Simulation summary

compound	space group	case	theory	remark	result	measured
B2 RuAl	Pm-3m	-0.75% biaxial strain in the (111) plane	AM05	-	density of states N(E) averaged over approximately EF ± 0.2 eV 0.763 states/eV per atom; Fermi-surface average of vF 5.745 10⁵ m/s; E_strain 2.058 meV atom⁻¹; average in-plane stress (σxx + σyy)/2 (tensile > 0) -3.512 GPa	-
YSc2InN4	No. 139	using the YSc2GaN4 cell parameters	r2SCAN	-	harmonic mean of the directional hole effective masses 0.599 mₑ	-
PbGeTi2O6	No. 123	-	SevenNet-l3i5 (machine-learned potential)	-	formation energy -2.1 eV/atom	-
tetragonal WSi2	I4/mmm	-1.5% biaxial strain in the (001) plane, other dimensions held	PET-OMat-S (machine-learned potential)	-	lowest optical phonon frequency at Γ (imaginary shown as negative) 273.9 cm^-1	-
ordered Hf0.5Ti0.5Si	No. 65	-	PBEsol	doubtful: it includes the strain energy of another functional's geometry	formation energy -0.5 eV/atom	-
Bi2Te3	-	freestanding sheet	HSE06@PBE	-	EA 4.3 eV	-
W2MoVS8	Pmm2	+1% uniaxial strain along [001]	PBE+D3(BJ)	-	density of states N(E) averaged over approximately EF ± 0.4 eV 0.242 states/eV per atom; E_strain 1.026 meV atom⁻¹; uniaxial stress σ (positive in tension) 2.142 GPa	-
PtFe	No. 221	-	PBEsol	not the ground state	mean atomic volume 14 A^3/atom	PtFe (P4/mmm): volume = 13.80 Å³/atom (diffraction)
Pt2GeSi2	No. 139	-	PBE	-	density of states N(E) averaged over approximately EF ± 0.2 eV 0.248 states/eV per atom	-
Cs4BaBr6	No. 167	+3.6% [11-20] uniaxial strain, lateral dimensions fixed	r2SCAN	doubtful	harmonic mean of the directional hole effective masses 2.378 mₑ	-
ordered Zr0.5Ti0.5O2	No. 7	+0.75% uniaxial strain parallel to [100]	PBEsol	-	lattice constant a 4.988 Å; lattice constant b 4.941 Å; length of lattice vector c 5.333 Å; density 5.166 g/cm³; ⟨dNN⟩ 1.915 Å; shortest center-to-vertex distance in the Ti coordination polyhedron 1.837 Å	unstrained Zr0.5Ti0.5O2 (orthorhombic, Pbcn): density = 5.15 g/cm³ (theoretical density from unit cell)
HfZrTi2O8	No. 82	(001)-plane biaxial strain: -1.2%	PBE	-	strain component in the direction normal to (001) 0.958 %	-
ordered In0.5Ga0.5	No. 221	-	PBEsol	-	mean atomic volume 22 A^3/atom	-
SrCaBi	No. 139	-	SevenNet-0 (machine-learned potential)	-	mean atomic volume 37 A^3/atom	-
TiMoCo	Ima2	+1.2% biaxial strain in the (100) plane	r²SCAN+rVV10	-	density of states N(E) averaged over approximately EF ± 0.2 eV 1.008 states/eV per atom; E_strain 4.664 meV atom⁻¹; average in-plane stress (σxx + σyy)/2 (tensile > 0) 4.456 GPa	-
Sc2ZnAl	No. 123	-	PBEsol	-	formation energy -0.4 eV/atom	-